{"formula": "ZrPtSe2Te2", "sg": "P3m1", "case": "+1.5% uniaxial strain along [11-20]", "xc": "rVV10", "atomic volume [Å³ per atom]": 26.7}
{"formula": "CsLa2NaTe4", "sg": "P2/m", "xc": "AM05", "atomic volume [Å³ per atom]": 39.6}
{"formula": "chalcopyrite silver indium ditelluride", "xc": "r²SCANh", "atomic volume [Å³ per atom]": 33.9, "experimental value": "volume = 33.02 Å³/atom (diffraction)"}
{"formula": "V2ZrSrO8", "sg": "P-3m1", "xc": "r²SCAN+D3(BJ)", "atomic volume [Å³ per atom]": 15.5}
{"formula": "HgBr3", "sg": "C2", "xc": "GAM", "atomic volume [Å³ per atom]": 38.8}
{"formula": "black phosphorus (P)", "case": "uniaxial strain ε = -0.75% along [100]", "xc": "LDA", "atomic volume [Å³ per atom]": 17.7, "experimental value": "unstrained P (Cmce): volume = 19.03 Å³/atom (293 K, diffraction)"}
{"formula": "Sc4CSeS2", "sg": "P2/m", "xc": "PET-MAD-S 1.6 (machine-learned potential)", "atomic volume [Å³ per atom]": 17.3}
{"formula": "TiS3", "sg": "Cmcm", "case": "-0.75% biaxial strain in the (010) plane", "xc": "r²SCAN+rVV10", "atomic volume [Å³ per atom]": 18.6, "experimental value": "unstrained TiS3 (P21/m): volume = 18.12 Å³/atom (293 K, diffraction)"}
{"formula": "NiRhMo2", "sg": "Pmmm", "xc": "PET-OMAD-S (machine-learned potential)", "atomic volume [Å³ per atom]": 13.5}
{"formula": "VNbCuO6", "sg": "P1", "xc": "HSE06", "atomic volume [Å³ per atom]": 14.3}
{"formula": "ZnHgTe2", "sg": "P-4m2", "xc": "PET-OMat-S (machine-learned potential)", "atomic volume [Å³ per atom]": 33.1}
{"formula": "TaAlSrBaO6", "sg": "F-43m", "xc": "r2SCAN", "atomic volume [Å³ per atom]": 12.3}
{"formula": "Hf3TiCN3", "sg": "P4/mmm", "xc": "HISS", "atomic volume [Å³ per atom]": 11.2}
{"formula": "NbZrS3Te", "sg": "P3m1", "xc": "LDA", "atomic volume [Å³ per atom]": 21.4}
{"formula": "ZnCd3Te4", "sg": "I-42m", "xc": "LDA", "atomic volume [Å³ per atom]": 31.9}
{"formula": "La2RbCsO4", "sg": "P-6m2", "xc": "TM", "atomic volume [Å³ per atom]": 20.2}
{"formula": "GaIn2AsSb2", "sg": "P-4m2", "case": "P = 4 GPa", "xc": "PBEsol", "atomic volume [Å³ per atom]": 28.4}
{"formula": "TlKO2", "sg": "P-3m1", "xc": "LDA", "atomic volume [Å³ per atom]": 15.4}
{"formula": "GaCuNiLa", "sg": "R3m", "xc": "HSE06", "atomic volume [Å³ per atom]": 19.1}
{"formula": "ScHfB4", "sg": "P6/mmm", "case": "2/2 SL", "xc": "PET-OMAD-S (machine-learned potential)", "atomic volume [Å³ per atom]": 9.8}
{"formula": "CaSr3N2Cl2", "sg": "R-3m", "xc": "r2SCAN", "atomic volume [Å³ per atom]": 21.9}
{"formula": "Sb4GaPAs4", "sg": "R3m", "xc": "BEEF-vdW", "remark": "doubtful: it relaxed to a cell whose proportions differ from the given one's by over 8%", "atomic volume [Å³ per atom]": 34.6}
{"formula": "GaInAg2Se4", "sg": "I-4", "xc": "PBEsol", "atomic volume [Å³ per atom]": 25.8}
{"formula": "MgPtCu4", "sg": "F-43m", "xc": "MS1", "atomic volume [Å³ per atom]": 12.8}
{"formula": "Al6P3As2Sb", "sg": "P-4m2", "xc": "PBEsol", "atomic volume [Å³ per atom]": 22.5}
{"formula": "ilmenite-type zinc metasilicate", "sg": "R-3", "xc": "rigid-ion Morse (force field)", "atomic volume [Å³ per atom]": 9.1, "experimental value": "ZnSiO3 (C2/c): volume = 11.05 Å³/atom (diffraction)"}
{"formula": "MgS", "sg": "P42/mnm", "xc": "PET-OMat-S (machine-learned potential)", "atomic volume [Å³ per atom]": 24.1, "experimental value": "MgS (Fm-3m): volume = 17.61 Å³/atom (diffraction)"}
{"formula": "V4Co4SiGe3", "sg": "P-43m", "xc": "LDA", "atomic volume [Å³ per atom]": 13.0}
{"formula": "Mg2Cd3SeTe4", "sg": "I-4m2", "xc": "CAM-B3LYP", "atomic volume [Å³ per atom]": 33.1}
{"formula": "stibnite-type bismuth trisulfide", "case": "uniaxial strain ε = -2.4% along [001]", "xc": "SCAN+rVV10", "atomic volume [Å³ per atom]": 24.9, "experimental value": "unstrained Bi2S3 (Pnma): volume = 24.91 Å³/atom (diffraction)"}
{"formula": "AlInPAs", "sg": "R3m", "case": "-1% biaxial strain parallel to (0001)", "xc": "r2SCAN", "atomic volume [Å³ per atom]": 23.9}
{"formula": "Ga3BAsBi3", "sg": "Cm", "xc": "PET-OMAD-S (machine-learned potential)", "atomic volume [Å³ per atom]": 26.1}